Calculated properties

With r2SCAN+rVV10, we obtain for anti-CdI2-type dititanium oxide (+1% biaxial strain parallel to (0001)) a density of states within about 0.2 eV of the Fermi energy of 0.333 states/eV per atom. Calculations on cobalt aluminide (CoAl) (space group P213) (+1% [001] uniaxial strain) with DFT (PBE) yield a density of states within about 0.2 eV of the Fermi energy of 0.758 states/eV per atom, a strain energy E_s of 0.931 meV/atom and a uniaxial stress (tension positive) of 2.431 GPa. With AM05, we obtain for IrIn (space group Pm-3m) (+3% (001) biaxial strain, out-of-plane dimension fixed) a density of states within about 0.2 eV of the Fermi energy of 0.575 states/eV per atom, an average band velocity magnitude at E_F of 3.412 10⁵ m/s, a strain energy E_s of 32.02 meV/atom and a mean in-plane stress (negative in compression) of 10.03 GPa. Calculations on In2NP (space group P3m1) (+1.6% uniaxial strain along [1-100]) with LAK yield a density of states within about 0.2 eV of the Fermi energy of 0.070 states/eV per atom. With DFT (r2SCAN), we obtain for MoTiB2 (space group I41md) a density of states within about 0.2 eV of the Fermi energy of 0.220 states/eV per atom. Calculations on Ca2CoO2Cl2 (space group I4/mmm) with DFT (PBEsol) (remark: doubtful) yield a density of states within about 0.2 eV of the Fermi energy of 0.460 states/eV per atom. With DFT (PBE), we obtain for HfSi2CGe2 (space group Imm2) a density of states within about 0.2 eV of the Fermi energy of 0.317 states/eV per atom. With SCAN, we obtain for KLaNb2O6 (space group P4/mmm) a density of states within about 0.2 eV of the Fermi energy of 0.286 states/eV per atom. With DFT (r2SCAN), we obtain for cobalt (Co) (space group Fm-3m) a density of states within about 0.2 eV of the Fermi energy of 0.650 states/eV per atom, an average band velocity magnitude at E_F of 5.549 10⁵ m/s, a spin polarisation in the vicinity of the Fermi level of -61.70 % and a maximum spin magnetic moment on a single atom of 2.004 μ_B. Measurements on Co (cubic close-packed (fcc), nanocrystalline, Fm-3m) find an ordered moment of 1.8 μB (film, 21.6 nm, for Co, 300 K, SQUID magnetometry). Calculations on lithium osmate (LiOsO3) (space group R-3c) (+1.5% (0001) biaxial strain, out-of-plane dimension fixed) with LAK yield a density of states within about 0.2 eV of the Fermi energy of 0.549 states/eV per atom, a strain energy E_s of 5.524 meV/atom and a mean in-plane stress (negative in compression) of 6.324 GPa. With r2SCAN+D4, we obtain for LaSbN2I2 (space group Pmm2) (remark: doubtful: the average over energy may be far from the value at the Fermi level itself, and can even change the other way) a density of states within about 0.2 eV of the Fermi energy of 0.223 states/eV per atom. With DFT (PBE), we obtain for L10 NiPt (space group P4/mmm) a density of states within about 0.2 eV of the Fermi energy of 1.460 states/eV per atom, an average band velocity magnitude at E_F of 3.155 10⁵ m/s, a spin polarisation in the vicinity of the Fermi level of -60.20 % and a maximum spin magnetic moment on a single atom of 0.803 μ_B. Experiment gives Ni0.5Pt0.5 (alloy, Fm-3m) an ordered moment of 0.28 μB (for Ni, magnetic diffuse neutron scattering). With AM05, we obtain for LaIn3 (space group Pm-3m) a density of states within about 0.2 eV of the Fermi energy of 0.517 states/eV per atom. Calculations on Pd2GeBi (space group Cm) (at 7.5 GPa) with DFT (PBE) yield a density of states within about 0.2 eV of the Fermi energy of 0.325 states/eV per atom. Calculations on ScNaSn (space group F-43m) with DFT (r2SCAN) yield a density of states within about 0.2 eV of the Fermi energy of 0.163 states/eV per atom and an average band velocity magnitude at E_F of 4.460 10⁵ m/s. With RPBE, we obtain for an ultrathin sheet of Ge2PbC3 a density of states within about 0.2 eV of the Fermi energy of 0.171 states/eV per atom. With DFT (PBEsol), we obtain for Ni6CSi2 (space group P-62m) a density of states within about 0.2 eV of the Fermi energy of 0.288 states/eV per atom. Calculations on fcc tantalum with DFT-LDA yield a density of states within about 0.2 eV of the Fermi energy of 1.201 states/eV per atom, an average band velocity magnitude at E_F of 5.889 10⁵ m/s and an energy relative to bcc of 295.5 meV/atom. Calculations on half-Heusler MnAuSb (same cell size and shape as MnPtSb) with DFT (r2SCAN) yield a density of states within about 0.2 eV of the Fermi energy of 0.262 states/eV per atom, an average band velocity magnitude at E_F of 5.578 10⁵ m/s, a spin polarisation in the vicinity of the Fermi level of -32.28 % and a maximum spin magnetic moment on a single atom of 4.285 μ_B. As measured, unstrained MnAuSb (F-43m) has an ordered moment of 4.2 μB (for Mn). With DFT-LDA, we obtain for Zn3SiSe (space group P3m1) a density of states within about 0.2 eV of the Fermi energy of 0.199 states/eV per atom. Calculations on Li4BaMgSi2 (space group Pmm2) (-3.6% biaxial strain parallel to (100)) with DFT (PBEsol) (remark: doubtful: the average over energy may be far from the value at the Fermi level itself, and can even change the other way) yield a density of states within about 0.2 eV of the Fermi energy of 0.166 states/eV per atom. Calculations on SnGe7Si2 (space group R3m) with vdW-DF (remark: doubtful) yield a density of states within about 0.2 eV of the Fermi energy of 0.034 states/eV per atom. With DFT (PBEsol), we obtain for AuCoIn (space group P63/mmc) a density of states within about 0.2 eV of the Fermi energy of 0.961 states/eV per atom, a spin polarisation in the vicinity of the Fermi level of -45.55 % and a maximum spin magnetic moment on a single atom of 0.728 μ_B. Calculations on RuCu3 (space group P-6m2) with WC yield a density of states within about 0.2 eV of the Fermi energy of 0.772 states/eV per atom and an average band velocity magnitude at E_F of 4.450 10⁵ m/s.